Pd2V [Immm, orthorhombic] by r2SCAN meta-GGA => avg. Bader charge (V) 1.15 e, avg. Bader charge (Pd) -0.57 e
K6OSe2 [P-3m1] by r2SCAN+rVV10 => bulk/shear modulus ratio 1.61, speed of longitudinal sound waves 3.90 km s⁻¹, transverse sound velocity 2.27 km s⁻¹, average sound velocity 2.52 km s⁻¹, ΘD 247 K, κ_min 0.51 W/m-K
IrInSe3 [C2/m, monoclinic] by r2SCAN meta-GGA => formation energy relative to the convex hull 39 meV atom⁻¹, cohesion energy 3.92 eV/atom, density 7.79 g cm⁻³, ΔHf (incl. SOC) -0.493 eV/atom
ordered Y2Ge0.25Si0.75Se [R-3m, rhombohedral] by r2SCAN meta-GGA => Drude plasma energy ħΩ_p 1.93 eV, root-mean-square Fermi velocity 5.09 ×10⁵ m/s, interconnect figure of merit ρλ 72.0 ×10⁻¹⁶ Ω m², lowest free-carrier plasma energy 1.72 eV, maximum plasma frequency 2.02 eV, resistivity × MFP along the best axis 66.0 ×10⁻¹⁶ Ω m²
YCa2SbO6 [Pc, monoclinic] by r2SCAN meta-GGA => volume per atom 13 Å^3/atom
brucite MgO2H2 by r2SCAN+rVV10 => average electron effective mass 0.46 m_0
Cd2P3I [C2/c, monoclinic] by r2SCAN meta-GGA => r2SCAN Eg w/o SOC 1.41 eV; vs measured: band gap 1.74 eV (powder)
Zn6Zr5Mg [Immm, orthorhombic] by r2SCAN meta-GGA => Drude plasma energy ħΩ_p 2.50 eV, root-mean-square Fermi velocity 2.96 ×10⁵ m/s, interconnect figure of merit ρλ 24.7 ×10⁻¹⁶ Ω m², lowest free-carrier plasma energy 1.99 eV, maximum plasma frequency 2.98 eV, resistivity × MFP along the best axis 18.0 ×10⁻¹⁶ Ω m²
orthorhombic CrAg2O4 by r2SCAN meta-GGA => volume per atom 14 Å^3/atom; vs measured: volume 13.99 Å³/atom (diffraction)
CrAlCu2O4 [P-3m1, trigonal] by r2SCAN+U => average electron effective mass 1.50 m_0
Li7SbAs4 [C2/c, monoclinic] by r2SCAN meta-GGA => occupied As 4p band center relative to the valence band maximum -1.72 eV
CsAg3Cd4F12 [Im-3] by r2SCAN meta-GGA => formation energy per atom -2.1 eV/atom